{"formula": "YInSi2O7", "sg": "C2, no. 5", "case": "-1% uniaxial strain along [001]", "xc": "HSE06@PBE", "theoretical energy band gap [eV]": 5.2}
{"formula": "Ca3BeF8", "sg": "Cmmm", "xc": "PET-MAD-S 1.6 (machine-learned potential)", "volume per atom [Å^3/atom]": 12}
{"formula": "ZrCo6Ge6", "sg": "P6/mmm", "case": "+3% biaxial strain in the (0001) plane", "experiment": "unstrained ZrCo6Ge6 (P6/mmm): volume 13.32 Å³/atom (diffraction)", "xc": "PET-MAD-S 1.6 (machine-learned potential)", "volume per atom [Å^3/atom]": 14}
{"formula": "AuIn", "sg": "R-3m, no. 166", "experiment": "AuIn (phase not stated): formation enthalpy -10.8 kcal/mol (298.15 K)", "xc": "PBEsol", "ΔEf [eV per atom]": -0.1}
{"formula": "GaTaC2", "sg": "P6_3mc, no. 186", "xc": "PET-OMat-S (machine-learned potential)", "remark": "without LO-TO splitting", "highest Γ-point phonon frequency [cm^-1]": 777}
{"formula": "ScAlN2", "sg": "C2/m, no. 12", "xc": "PBE", "theoretical energy band gap [eV]": 0.5}
{"formula": "strontium iron niobate (Sr2FeNbO6)", "sg": "P4/mmm, no. 123", "xc": "PBEsol", "remark": "doubtful", "volume per atom [Å^3/atom]": 12}
{"formula": "SnSi5Ge6", "sg": "C2, no. 5", "xc": "PBEsol", "remark": "doubtful", "me* [m_e]": 0.27}
{"formula": "Hg4TeSe3", "sg": "P-43m, no. 215", "case": "+1% biaxial strain in the (001) plane", "xc": "PBEsol", "volume per atom [Å^3/atom]": 31}
{"formula": "MnZnS2", "sg": "Cm, no. 8", "case": "-0.75% biaxial strain in the (010) plane", "xc": "PET-OMat-S (machine-learned potential)", "E_strained − E_unstrained [meV/atom]": 0.829, "⟨σ∥⟩ (tension positive) [GPa]": -0.822}
{"formula": "molybdenum diselenide (MoSe2)", "case": "free-standing 2D crystal, -0.5% uniaxial strain along a shortest lattice vector", "xc": "GFN1-xTB (tight binding)", "theoretical direct gap Eg,dir [eV]": 1.324}
{"formula": "zirconium silicate (ZrSiO4)", "sg": "P2/c, no. 13", "experiment": "ZrSiO4 (I41/amd): volume 10.88 Å³/atom (diffraction)", "xc": "r²SCAN+D3(BJ)-ATM", "volume per atom [Å^3/atom]": 11}
{"formula": "tetragonal BiOCl", "sg": "P4/nmm", "case": "-1% uniaxial strain along [001]", "xc": "PBE+D3(BJ)", "remark": "without LO-TO splitting", "highest Γ-point phonon frequency [cm^-1]": 463}
{"formula": "WOs2Al", "sg": "Fm-3m, no. 225", "xc": "PET-OMat-S (machine-learned potential)", "volume per atom [Å^3/atom]": 15}
{"formula": "R8 germanium", "sg": "R-3, no. 148", "experiment": "Ge (Fd-3m): volume 22.63 Å³/atom (diffraction)", "xc": "GFN1-xTB (tight binding)", "volume per atom [Å^3/atom]": 22}
{"formula": "calcium carbide-III", "sg": "C2/m, no. 12", "xc": "WC", "remark": "doubtful: it includes the strain energy of another functional's geometry", "relative total energy (I4/mmm phase taken as zero) [meV/atom]": 3.28}